Calculated properties

compound; space group; system; functional; remark; result; lab value
3R-MoS2; R3m; -1% (0001) biaxial strain; PBE; -; harmonic average of the effective mass of holes over crystal directions 0.736 m_e; unstrained MoS2 (2H, P63/mmc): hole mass 0.8 m_e (in the basal plane, 20 K, ARPES)
SnGeSi10; Cm; -1% biaxial strain in the (100) plane; r2SCAN; -; "harmonic average of the effective mass of holes over crystal directions 0.207 m_e; E_strained − E_unstrained 2.900 meV per atom; direction-averaged in-plane stress σip (positive for tension) -2.185 GPa"; -
PbZnO2; P4mm; -; r2SCAN+rVV10; doubtful; harmonic average of the effective mass of holes over crystal directions 0.826 m_e; -
MgGeO2; P4/nmm; -; vdW-DF-cx; doubtful; harmonic average of the effective mass of holes over crystal directions 3.016 m_e; -
Zr2As3PS12; Pm; sheared by +2.25% between the [001] and [010] axes; LDA; doubtful; harmonic average of the effective mass of holes over crystal directions 0.825 m_e; -
A-type Y2O3; -; -; PBE; -; harmonic average of the effective mass of holes over crystal directions 0.914 m_e; -
ScAlN2; Cm; -0.5% biaxial strain in the (010) plane; r2SCAN; -; harmonic average of the effective mass of holes over crystal directions 2.784 m_e; -
ordered Ge1.5Si1.5N4; P-6; +0.5% (0001) biaxial strain; MS2; doubtful; harmonic average of the effective mass of holes over crystal directions 3.639 m_e; -
defect chalcopyrite CdGa2Te4; I-4; +2% (100) biaxial strain; PW91; -; harmonic average of the effective mass of holes over crystal directions 0.204 m_e; -
Ba3SSe2; P-6m2; -; r2SCAN+D4; -; harmonic average of the effective mass of holes over crystal directions 1.006 m_e; -
CdCuF3; P2/m; -; PBE; doubtful; harmonic average of the effective mass of holes over crystal directions 3.753 m_e; -
RbAuSe; Cmcm; biaxially strained by +2.4% in the (100) plane, cell otherwise fixed; r2SCAN; -; harmonic average of the effective mass of holes over crystal directions 0.821 m_e; -
Pb4PtO6; R-3c; -; PBE; doubtful; harmonic average of the effective mass of holes over crystal directions 0.859 m_e; -
KYSi2O6; I-42m; -; PBE+U; doubtful; harmonic average of the effective mass of holes over crystal directions 1.074 m_e; -
ordered AlAs0.25Sb0.75; P-4m2; -; LDA; -; harmonic average of the effective mass of holes over crystal directions 0.150 m_e; -
YScInN3; Imm2; -; revPBE; doubtful; harmonic average of the effective mass of holes over crystal directions 0.628 m_e; -
GaSc5N6; P-6m2; +3% strain along the [0001] axis, no transverse cell relaxation; r2SCAN; -; "harmonic average of the effective mass of holes over crystal directions 0.308 m_e; E_strained − E_unstrained 10.34 meV per atom; uniaxial tensile stress (negative in compression) 8.405 GPa"; -
21R-SiC; R3m; +2% (0001) biaxial strain; PBEsol; -; "harmonic average of the effective mass of holes over crystal directions 0.505 m_e; E_strained − E_unstrained 14.61 meV per atom; direction-averaged in-plane stress σip (positive for tension) 10.95 GPa"; unstrained SiC (α, P63mc): hole mass 1 m_e (weighted average)
SiSSe; P3m1; at the lattice parameters of GeSSe; PBE+D3(BJ); -; "harmonic average of the effective mass of holes over crystal directions 0.502 m_e; modulus of rigidity (Hill average) 25.55 GPa; isotropic Young's modulus in the Voigt–Reuss–Hill (VRH) scheme 59.69 GPa; second-order elastic constant C11 127.2 GPa; second-order elastic constant C12 27.08 GPa"; -
ordered WSe1.5Te0.5; -; two-dimensional crystal, in-plane uniaxial ε = +2.25%, ⊥ shortest lattice translation; PBE; doubtful: the k-points may have missed a band edge, or a crossing of bands; harmonic average of the effective mass of holes over crystal directions 0.441 m_e; -
CsLuC2O6; C2/c; at 10 GPa; MS2; doubtful; harmonic average of the effective mass of holes over crystal directions 3.118 m_e; -
Li3SbS4; I-43m; -; r2SCAN; -; harmonic average of the effective mass of holes over crystal directions 0.751 m_e; -
SnGeSeTe; R3m; -; PW91; doubtful; harmonic average of the effective mass of holes over crystal directions 0.178 m_e; -
SrPbZr2O6; Pmm2; -; PBEsol; doubtful; harmonic average of the effective mass of holes over crystal directions 1.869 m_e; -